Computed values

- HfNbV4 (F-43m): HSE12s (remark: without LO-TO splitting) highest zone-center phonon frequency 232 cm-1
- intermetallic Mg3Rh2Cu (P4/mmm): HSE06 (remark: without LO-TO splitting) highest zone-center phonon frequency 338 cm-1
- Ag2MgSnCl6 (silver magnesium tin chloride) (R3): PBEsol (remark: without LO-TO splitting) highest zone-center phonon frequency 247 cm-1
- IrSbP (P21/c), +1.5% biaxial strain parallel to (001): PBEsol (remark: without LO-TO splitting) highest zone-center phonon frequency 451 cm-1
- Ag4SnSb (silver tin antimonide) (P4/mmm), +0.5% biaxial strain parallel to (110): PBEsol (remark: without LO-TO splitting) highest zone-center phonon frequency 145 cm-1
- BaAgI2Br (C2): r²SCAN+D3(BJ) (remark: without LO-TO splitting) highest zone-center phonon frequency 146 cm-1
- NbF4 (niobium(IV) fluoride) (I4/mmm): rVV10 (remark: without LO-TO splitting) highest zone-center phonon frequency 592 cm-1
- CuO (P42/mmc), -2.4% uniaxial strain along [100], other dimensions held: r2SCAN (remark: without LO-TO splitting) highest zone-center phonon frequency 546 cm-1; vs measured: unstrained CuO (monoclinic tenorite, C2/c): highest zone-centre phonon = 633.5 cm⁻¹ (powder, in situ Raman)